Simulation summary

PBE predicts that the Ag3Br4Li (0 1 0) surface in C2/m, #12 (4.1 Å film) has a valence band maximum below the vacuum level of 6.3 eV.
PBEsol predicts that a sheet of rhombohedral GeSe in R3m (1 layer) (remark: doubtful) has a valence band maximum below the vacuum level of 6.1 eV. Measurements on GeSe (orthorhombic (GeS-type, Pnma)) find an ionisation energy of 5.47 eV (photoemission).
PBEsol predicts that the (11-20) surface of KNaI2 in R-3m (7.1 Å film) has a valence band maximum below the vacuum level of 5.3 eV.
LDA gives the monoclinic O2Zr (0 0 1) surface (10.4 Å film) a valence band maximum below the vacuum level of 7.4 eV.